Simulation summary

triclinic AgGaGeS$_{4}$ in P1, no. 1; HSE06 with spin-orbit coupling; difference between the direct and fundamental band gaps (HSE06+SOC): 0.00 eV; HSE06 band gap reduction due to spin-orbit coupling: 0.01 eV
double perovskite strontium copper tellurate; HSE; theoretical VBM–CBM gap: 3.53 eV
Nb3Ni3C in Fd-3m; r²SCAN; net magnetic moment μ: 0.18 μ_B/atom
orthorhombic GeS in Cmcm, no. 63; HSE; theoretical VBM–CBM gap: 0.83 eV; vs measured: GeS (phase not stated): band gap 1.65 eV (indirect, bulk)
Ti4C3Bi in R-3m, (0001) surface; r²SCAN; E$_{vac}$ − E$_{F}$: 4.72 eV
NaCuHfSe3 in Pnma; HSE; theoretical VBM–CBM gap: 1.13 eV; vs measured: NaCuHfSe3 (P21/m): band gap 1.3 eV (powder, diffuse reflectance)
rhombohedral MgMnN$_{2}$ in R-3m, no. 166; r²SCAN; mass density: 4.89 g/cm³; E$_{hull}$ (compound itself excluded from the hull): -163 meV atom⁻¹
cubic Lu$_{3}$Os$_{3}$Ga$_{8}$Sb in Pm-3m, no. 221; r2SCAN0; volume per atom: 17.1 Å³/atom
Be2TeS in I-42d; r2SCAN+rVV10; shear modulus: 55 GPa; Young's modulus: 133 GPa
rhombohedral TlBiSe$_{2}$ in R-3m, no. 166; r2SCAN+rVV10; volume per atom: 29.5 Å³/atom
orthorhombic CaHfO$_{3}$; G₀W₀@r2SCAN; theoretical minimum direct gap minus fundamental gap from G0W0, excluding exciton binding: 0.00 eV
α-BeSO$_{4}$; AFQMC on cohesion (against r2SCAN); AFQMC correction to E$_{coh}$: -0.08 eV atom⁻¹
BaCdSbF in P4/nmm; AFQMC on cohesion (against r2SCAN+rVV10); AFQMC correction to E$_{coh}$: -0.21 eV atom⁻¹
trigonal AgMgFeF$_{6}$ in P-31c, no. 163; HSE; heat of formation: -2.67 eV atom⁻¹
rhombohedral Sc$_{3}$Fe$_{7}$B$_{2}$ in R-3m, no. 166, u: 5.6, double counting: fixed, bands: pbesol, kelvin: 600; PBEsol+DMFT at 600 K with U = 5.6 eV and a fixed double counting; DMFT magnetic-ion character of the band-edge states (lesser of the two edge values, 0 if there is no gap or a broad band defines it): 0.00 %
hexagonal Zr$_{5}$CuBi$_{3}$ in P6$_{3}$/mcm, no. 193; r²SCAN; net magnetic moment μ: 0.00 μ_B/atom